Computed values

hexagonal La2O3, shear strain of +2.4% between the [0001] and [11-20] directions; DFT (PBEsol) (remark: without LO-TO splitting); top optical phonon 440 cm-1; vs measured: unstrained La2O3 (P-3m1): highest zone-centre phonon 408 cm⁻¹ (single crystal, Raman spectroscopy)
tetragonal Lu2ScInO (P4/mmm); MACE-MPA-0 (machine-learned potential) (remark: without LO-TO splitting); top optical phonon 301 cm-1
hexagonal CoPd5 (P-62m); DFT (r2SCAN); largest spin moment on one atom 2.423 μB
orthorhombic MnPbSeTe (Pmn21); HSE12s (remark: not the ground state); largest spin moment on one atom 4.625 μB
cubic Hf3Sb (Pm-3m); BEEF-vdW; energy of formation -0.23 eV/atom
tetragonal LaTaNbAu2 (I-4m2); SCAN; density of states within about 0.2 eV of the Fermi level 1.205 states/eV per atom
rhombohedral Sn2Cd2SeTe3 (R3m); HSE12+SOC; theoretical band gap 0.00 eV
trigonal Zr2S2SeTe (P3m1), +1.5% (0001) biaxial strain, out-of-plane dimension fixed; rVV10; theoretical band gap 0.00 eV
monoclinic RbNaI2O6 (Pm); DFT (LDA); volume 16.3 Å³/atom
Mo3Al2Si4 (C2); DFT (PBEsol); energy of formation -0.52 eV/atom
orthorhombic IrPdO4 (Cmmm); vdW-DF; theoretical band gap 0.00 eV
trigonal AlSiCN (P3m1), +2.4% (0001) biaxial strain; DFT (PBEsol); lowest optical phonon at the zone centre (negative if imaginary) 246.0 cm⁻¹; mean electronic relative permittivity 5.922; long-wavelength refractive index (mean over directions) 2.433; birefringence (extraordinary less ordinary index) -0.023
CsPbBr2Cl (Cmc21); hybrid DFT (HSE06); density 4.652 g/cm³; mean distance to the nearest neighbour 3.115 Å; lattice constant a 4.453 Å; lattice constant b 14.88 Å; lattice constant c 11.53 Å; mean distance from Br to its 2 nearest neighbours 3.039 Å
cubic Ti2MoNi (Fm-3m), at the lattice parameters of Ti2MoAl; LAK; density of states within about 0.2 eV of the Fermi level 0.454 states/eV per atom; mean Fermi velocity 3.650 10⁵ m/s; spin polarisation near the Fermi level 37.81 %; largest spin moment on one atom 0.674 μB
tetragonal Sc3InN4 (I4/mmm), pressurized to 3 GPa; GW (G0W0 from PBE); theoretical band gap 1.64 eV
PbZrO3 (R-3); DFT (PBEsol) (remark: doubtful: two programs disagree under PBEsol); mean lattice thermal conductivity at 300 K 3.756 W/(m K); lattice thermal conductivity across the c axis at 300 K 5.108 W/(m K); mean lattice thermal conductivity at 300 K with a single isotope of each element 3.767 W/(m K); vs measured: PbZrO3 (Pbam): thermal conductivity 0.0136 W/(cm K), or 1.36 W/(m K) (ceramic, 345.2 K, 74.5% dense, measured in vacuum)